Calculated properties

Calculations on BaSnO3 (space group Imma) with PBE+D3 yield a computed minimum direct band gap of 0.830 eV. Measurements on BaSnO3 (Pm-3m) find a smallest direct gap of 3.5 eV (single crystal, onset of direct absorption, approximate, ellipsometry).

With GW (G0W0 from PBEsol), we obtain for NaNbO3 (space group R3m) (+2.4% biaxial strain in the (0001) plane, other dimensions held) a computed minimum direct band gap of 5.223 eV. Experiment gives unstrained NaNbO3 (Pbcm) a smallest direct gap of 4.45 eV (295 K, spectroscopic ellipsometry).